When δ-strontium metasilicate is calculated with r2SCAN, the G is 36 GPa and the Young's modulus is 93 GPa.

We ran r2SCAN+U+rVV10 on TiGeO3 (R-3) and found that its four-phonon contribution to the total scattering rate of heat-carrying phonons at 300 K (BTE, r2SCAN+U) is 7.5 %, its r2SCAN+U BTE phonon MFP at 50% thermal conductivity accumulation at 300 K is 158.5 nm and its average κ_L at 300 K without isotope scattering (r2SCAN+U, phonon BTE) is 12.08 W m-1 K-1.

When NiK2O2 (I4/mmm) is calculated with r2SCAN+U, the G is 16 GPa and the Young's modulus is 42 GPa.

We ran r2SCAN on the (01-18) surface of Hf4AgN3 (R-3m) and found that its workfunction is 3.06 eV.

We ran r2SCAN+U on CoSr2TeO6 (R-3) and found that its compression modulus is 140 GPa.

We ran isotropic Eliashberg theory in PBEsol on TaGe (Pnma) and found that its isotropic Eliashberg T_c is 9.0 K.

When NaSb (P2_1/c) is calculated with r2SCAN, the LTC in the direction of easiest heat flow at 300 K from the phonon Boltzmann equation at the r2SCAN level is 1.04 W m-1 K-1.

When MoTeS (P-3m1) (temperature: 300) is calculated with HSE06+D3, the lattice part of the thermal conductivity parallel to c at 300 K (Boltzmann transport theory, HSE06 hybrid DFT) is 3.77 W m-1 K-1.

We ran r2SCAN on the (103) surface of WSi (P4/nmm) and found that its workfunction is 4.50 eV.

We ran Ziman's formula (on r2SCAN's electron-phonon coupling, with PBEsol's spin-orbit correction) on PtSc2 (Pnma) and found that its relative increase in electron-phonon resistivity with temperature at 300 K in r²SCAN (spin-orbit correction included, if any) is 0.358 % per K.

When chalcopyrite copper gallium sulfide is calculated with r2SCAN's bands fitted to HSE06's (with spin-orbit coupling), the E_g of the adopted band structure in HSE06 with spin-orbit interaction is 2.15 eV.

We ran r2SCAN on the (102) surface of SnSc2Te4 (Pnma) and found that its γ_surf is 0.38 J/m^2.

When AlAg2BS4 (I-4) is calculated with HSE06, the total magnetic moment per atom is 0.00 μB/atom.

We ran r2SCAN on Sc6Se5S (C2/m) and found that its cell volume per atom is 20.1 Å³/atom.

We ran r2SCAN+rVV10 on Bi2Pt3S2 (I2_13) and found that its cell volume per atom is 21.5 Å³/atom. Measurements on it find a volume of 21.25 Å³/atom (diffraction).

When Li4NCl (R-3m) is calculated with HSE06, the formation energy is -0.92 eV atom⁻¹.